Computed values

HSE06@PBE run on epsilon-InSe in P-6m2, sheet, 3 layers finished: CBM depth below vacuum = 4.50 eV [experimental value: InSe (layered, R3m): electron affinity = 4.45 eV (few layers)]
WC run on Bi2Se3 in Pnma, (100) surface, 5.8 Å film finished: CBM depth below vacuum = 4.51 eV
DFT (r2SCAN) run on BiScSSeTe, nanosheet (remark: doubtful) finished: CBM depth below vacuum = 4.94 eV
RPBE run on zinc-blende HgSe in F-43m, (110) surface, 4.4 Å film finished: CBM depth below vacuum = 3.87 eV
DFT-PBEsol run on ordered SnS0.5Se0.5, nanosheet finished: CBM depth below vacuum = 3.36 eV
DFT-PBEsol run on In2Te5 in Cmc21, nanosheet, 1 layer finished: CBM depth below vacuum = 3.96 eV
HSE06@PBE run on ZnLiN in F-43m, (110) surface plane, 8.6 Å film finished: CBM depth below vacuum = 3.09 eV
RPBE+D3 run on As2Te3, nanosheet finished: CBM depth below vacuum = 3.58 eV
DFT (LDA) run on Au2Sc3CsTe6 in C2/m, (110) surface plane, 12.0 Å film finished: CBM depth below vacuum = 4.45 eV
DFT-PBE run on MgO, thin (110)-oriented layer, about 14 Å thick finished: CBM depth below vacuum = 2.58 eV
DFT-PBE run on zinc blende InP in F-43m, (110) surface plane, 12.5 Å film finished: CBM depth below vacuum = 4.04 eV [experimental value: electron affinity = 4.38 eV (single crystal, (110) face, photoelectric threshold minus gap)]
DFT (r2SCAN) run on Sb2S3 in C2/m, sheet, 1 layer finished: CBM depth below vacuum = 4.70 eV